First-principles data

BaAuSb (space group P63/mmc, #194) | r2SCAN+rVV10 | volume: 31 Å^3/atom [experiment: volume = 30.26 Å³/atom (293 K, diffraction)]